Q: What does PBEsol give for Gd3SnN (space group Pm-3m)?
A: The volume per atom is 22 Å³ per atom.

Task: estimate the PBEsol result for orthorhombic CsGeI₂Br (space group Pmmm).
Answer: volume per atom 37 Å³ per atom

Q: What does PBEsol give for tetragonal Ag₂NiGeSe₄ (space group I4̄) (ferromagnetic (110) sheets with alternating magnetization)?
A: The volume per atom is 23 Å³ per atom.

Task: estimate the MACE-MPA-0 (machine-learned potential) result for Ba6Sr5CaMg4 (space group C2/m) (+1% biaxial strain in the (010) plane).
Answer: volume per atom 48 Å³ per atom

Task: estimate the r2SCAN+rVV10 result for triclinic C₈H₆BrN₃O₂ (space group P1̄) (remark: doubtful: the cell isn't fully relaxed).
Answer: volume per atom 11 Å³ per atom
Measurements on C8H6BrN3O2 (P-1) find a volume of 11.27 Å³/atom (298 K, diffraction).

Task: estimate the r²SCAN result for monoclinic V₂Cr₂C₃ (space group C2/m).
Answer: volume per atom 10 Å³ per atom

Task: estimate the PBEsol result for orthorhombic Ce₂GaAl₄Si (space group Amm2).
Answer: volume per atom 19 Å³ per atom

Task: estimate the HSE06 result for monoclinic In₂Zr₂Se₃S₃ (space group Pm).
Answer: volume per atom 25 Å³ per atom

Q: What does HSE06 give for cubic double perovskite Sr₂AlTaO₆?
A: The volume per atom is 12 Å³ per atom.

Task: estimate the vdW-DF3-opt1 result for hexagonal WMo₂Te₆ (space group P6̄m2).
Answer: volume per atom 26 Å³ per atom

Task: estimate the r²SCAN result for monoclinic ScBN₂ (space group C2/m).
Answer: volume per atom 9 Å³ per atom

Task: estimate the SevenNet-0+D3(BJ) (machine-learned potential) result for rhombohedral Ca₃Ga₂O₆ (space group R3̄c).
Answer: volume per atom 14 Å³ per atom